Calculated properties

According to GGA-PBE, WCoSi (Amm2) (-1.6% uniaxial strain along [010]) has a D(E) averaged from about 0.4 eV below to about 0.4 eV above EF of 0.593 states/eV per atom, a strain energy Es of 3.864 meV per atom and a uniaxial stress σ (positive in tension) of -6.320 GPa. At the GGA-PBEsol level, rock salt scandium mononitride (#225) (+0.5% uniaxial strain along [001]) (remark: without LO-TO splitting) shows a top zone-centre optical mode of 308 1/cm. As measured, ScN (Fm-3m) has a highest zone-centre phonon of 340.7 cm⁻¹ (film, spectroscopic ellipsometry). At the LDA level, rhombohedral rubidium germanium iodide shows a hole effective mass (harmonic mean over directions) of 0.068 m0, a GH of 8.89 GPa, a modulus of elasticity (Hill average) of 22.77 GPa, an elastic modulus C11 of 36.83 GPa, an elastic modulus C12 of 12.22 GPa and an elastic modulus C13 of 12.02 GPa. At the rSCAN level, MoGeSi (Fdd2) shows a D(E) averaged from about 0.2 eV below to about 0.2 eV above EF of 0.233 states/eV per atom.